DFT results

Compound	Symmetry	System	Functional	Remark	Volume [Å³/atom]	expt.
intermetallic Ta3W3Mo2	Immm	-	MACE-MPA-0 (machine-learned potential)	-	16.7	-
MgAl2Se4	Ama2	-	hybrid DFT (HSE06)	-	25.6	-
Cu2HgSiS4	I-42m	pressure: 8 GPa	DFT (r2SCAN)	-	17.7	-
HP1-silicon(IV) sulfide	P2_1/c	-	BEEF-vdW	-	25.3	SiS2 (I-42d): volume = 21.34 Å³/atom (diffraction)
Li2Ta2SeTe3	P3m1	pressure: 1 GPa	PET-OMat-S+D3(BJ) (machine-learned potential)	-	20.0	-
FeSi (iron monosilicide)	F-43m	-	MACE-MPA-0 (machine-learned potential)	-	17.8	-
In3Al4AsBi6	R3m	+1.6% uniaxial strain along [0001]	DFT (r2SCAN)	-	33.7	-
intermetallic FePd6Ir	P4/mmm	-	DFT (PBEsol)	doubtful	14.2	-